Simulation summary

Formula  Space group  System  Method  Result  expt.
triclinic Cu1 Ge4 O12 Y2  P1̄  -  r2SCAN+U  energy of formation -2.38 eV/atom  -
rhombohedral C2 Hf1 Nb1  R3̄m  (101̄4) surface plane  DFT-r2SCAN  work function 3.57 eV  -
orthorhombic Be1 Co1 Re1  Imma  (010) surface plane  DFT-r2SCAN  surface energy 3.05 J/m2  -
monoclinic K2 O5 Ti2  C2/m  -  derived from r2SCAN and from AFQMC on cohesion (with the RPA's size correction)  cohesive energy by AFQMC per volume 0.3585 eV/Å³  -
BaAl3Si  I4mm  -  DFT-r2SCAN  calculated band gap 0.00 eV  -
CdI2-type SiS2  P-3m1  -  r2SCAN+rVV10  energy of formation -0.66 eV/atom  SiS2 (Ibam): formation enthalpy = -250 kJ/mol (298 K, thermochemical tables)
LaCu4Si3  P4/mmm  -  DFT-r2SCAN  energy of formation -0.36 eV/atom  -
LiPdGa2  Fm-3m  -  the RPA on formation and cohesion (on r2SCAN's orbitals)  cohesive energy by the RPA 3.16 eV per atom; formation energy by the RPA -0.543 eV per atom  -
Co8Cu  I4/mmm  -  DFT-r2SCAN  volume 10.9 Å³/atom  -
rhombohedral S2 Te1  R3̄m  -  a photovoltaic cell's simulation (drift-diffusion, with HSE06's gap and AMSET on r2SCAN's bands)  cell efficiency under the laser at 520 nm 8.08 %; fill factor under the laser at 520 nm 63 %; short-circuit current per watt under the laser at 520 nm 418 mA/W; open-circuit voltage under the laser at 520 nm 0.31 V  -
orthorhombic Ho4 In1 S2  Cmcm  (131) surface plane  r2SCAN+rVV10  surface energy 1.24 J/m2  -
tetragonal Au2 Sc2 Sn1  P4/mbm  (221) surface plane  DFT-r2SCAN  surface energy 1.23 J/m2  -